BEEF-vdW run on Bi3In3Se8 [R-3m], substitutional Te on the Bi site, 1 in 6 finished: mean density of states in a window of roughly ±0.4 eV centred on EF = 0.255 states/eV per atom
HSEsol run on NiCuF6 [R-3], (11-20) surface, 4.9 Å film finished: magnetization M = 0.38 μB/atom
DFT (r2SCAN) run on ordered Hg0.5Zn0.5S [Pna21] finished: electron effective mass = 0.12 m₀
DFT (PBEsol) run on MnFeCo2 [I-4m2] (remark: doubtful) finished: lattice parameter a = 3.465 Å, unit-cell edge length c = 6.977 Å
MACE-MPA-0 (machine-learned potential) run on AlGa2Zr [I-4m2] finished: volume = 17.2 Å^3/atom
DFT (PBEsol) run on KTO [C2/c] finished: volume = 16.0 Å^3/atom [expt.: KTaO3 (Pm-3m): volume 12.69 Å³/atom (298 K, diffraction)]
hybrid DFT (HSE06) run on BiSnAg2Te4 [P2/m], neutral antisite Ag on the Sn sublattice, 32-atom cell, from the pure elements (remark: doubtful: it includes the strain energy of another functional's geometry) finished: energy of formation = 0.90 eV
DFT (r2SCAN) run on (110) Ni5Pt2Fe3 surface [P4/mmm], 3.7 Å film finished: workfunction = 4.89 eV
HSE06@PBE run on epsilon-indium monoselenide [P-6m2], nanosheet, 3 layers finished: E_vac − E_CBM = 4.42 eV [expt.: InSe (layered, R3m): electron affinity 4.45 eV (few layers)]
AM05 run on tetragonal perovskite PTO, substitutional Ir on the Pb site, 1 in 8 (remark: doubtful: it includes the strain energy of another functional's geometry) finished: ΔE_sub = 4.00 eV
r2SCAN+rVV10 run on ordered Rb0.5Li0.5Cl [P4/nmm], neutral Cl self-interstitial, 32-atom cell finished: net spin magnetic moment per cell = 1 Bohr magnetons, largest on-site spin moment = 0.511 Bohr magnetons
PET-OMAD-S (machine-learned potential) run on W2La3N6 [I4/mmm] finished: formation energy from the elements = -1.02 eV per atom
hybrid DFT (HSE06) run on (001) Ni7Nb2 surface [C2/m], 17.6 Å film (remark: doubtful: it includes the strain energy of another functional's geometry) finished: specific surface energy = 2.45 J/m²
DFT (PBEsol) run on RhAuO2 [P63/mmc] finished: wavenumber of the lowest-lying optical phonon at the Brillouin zone centre (negative if imaginary) = 46.47 cm⁻¹
mBJ run on Mo2BiYN6 [C2/c] finished: electron effective mass = 0.73 m₀
WC run on AlRh2Ta [I4/mmm], neutral antisite Al on the Rh sublattice, 32-atom cell, from the pure elements (remark: doubtful: it includes the strain energy of another functional's geometry) finished: energy of formation = 1.75 eV